Calculated properties

crystal  symmetry  case  theory  result  measured
K3Ta2BiO9  P-3m1  -  WC  atomic volume 13.4 Å^3/atom  -
CsRb2Br3  P-3m1, No. 164  lattice parameters set to CsRb2Cl3 values  DFT (PBEsol)  lowest zone-center optical phonon frequency (negative if imaginary) 55.00 cm^-1  -
4H-Cu  P6_3/mmc, No. 194  -  MS-B86bl  atomic volume 11.5 Å^3/atom  Cu (Fm-3m): volume = 11.81 Å³/atom (diffraction)
MgScZr2N  P4/mmm  on the lattice of MgScTi2N  MS-PBEl  calculated energy band gap 0.00 eV  -